DFT results

Crystal  Symmetry  System  Theory  Remark  Result  experimental value
AgCu2Al  F-43m  -  DFT-LDA  -  volume 13.1 Å³/atom  -
ZnGeN₂  P2₁/c, monoclinic  +1% uniaxial strain parallel to [100]  GGA-PBE  -  effective mass of electrons 0.17 mₑ  -
TaNbCo₆  P4/mmm, tetragonal  +2% uniaxial strain parallel to [100]  r2SCAN meta-GGA  -  computed Eg 0.00 eV  -
RePtS₂Te₂  Imm2, orthorhombic  under biaxial strain of -2% in the (100) plane  GGA-PBEsol  -  volume 22.3 Å³/atom  -
La₂NP  R3̄m, rhombohedral  under biaxial strain of +0.5% in the (0001) plane  PET-OMAD-S (machine-learned potential)  -  volume 22.3 Å³/atom  -
TaVS₂Se₂  P3m1, trigonal  with the lattice vectors of TaReS₂Se₂  PBE+D3(BJ)  -  average DOS within approximately ±0.2 eV of the Fermi level 0.604 states/eV per atom; spin polarisation near the Fermi level -20.39 %; maximum local spin moment 0.807 Bohr magnetons  -
Ru₃Ga₄  C2/m, monoclinic  under biaxial strain of -1% in the (100) plane  GGA-PBEsol  -  average DOS within approximately ±0.2 eV of the Fermi level 0.747 states/eV per atom; total energy per atom referenced to zero strain 1.275 meV per atom; average of the two in-plane principal stresses (tension taken as positive) -1.346 GPa  -
TiSiC2  R3m  +3.6% uniaxial strain along [0001], other dimensions held  PET-OMAD-S (machine-learned potential)  -  total energy per atom referenced to zero strain 16.11 meV per atom; uniaxial stress σ (positive in tension) 11.92 GPa  -
SnPbSSe  P3m1, trigonal  -  SevenNet-l3i5 (machine-learned potential)  -  ΔEf -0.44 eV per atom  -
fluorite CdF2  Fm-3m  -  vdW-DF-C09  -  volume 13.2 Å³/atom  volume = 13.03 Å³/atom (diffraction)
WMoSe₄  P6̄m2, hexagonal  -  r2SCAN+rVV10  -  G_VRH 36.27 GPa; E_VRH 87.85 GPa; C11 194.2 GPa; C12 44.21 GPa; C13 10.93 GPa  -
NbP  I4₁md, tetragonal  under biaxial strain of +3% in the (001) plane  PET-MAD-S 1.6+D3(BJ) (machine-learned potential)  -  total energy per atom referenced to zero strain 27.02 meV per atom; average of the two in-plane principal stresses (tension taken as positive) 9.007 GPa  -
WSeTe  P6̄m2, hexagonal  -  r2SCAN+D3(BJ)  -  C33 51.13 GPa; C44 18.57 GPa  -
GeHf₂O₆  C222, orthorhombic  -  SevenNet-0 (machine-learned potential)  without LO-TO splitting  highest-frequency Γ mode without LO–TO splitting 964 cm^-1  -
HgCd₂Te₃  P3m1, trigonal  -  GGA-PBEsol  -  lattice parameter a 4.600 Å; c lattice constant 11.25 Å; ρ_calc 6.509 g cm⁻³; mean nearest-neighbour distance 2.814 Å  -
Pb₃Zr₂O₇  I4/mmm, tetragonal  -  WC  -  directional harmonic mean hole mass ⟨1/mh*⟩⁻¹ 0.558 mₑ  -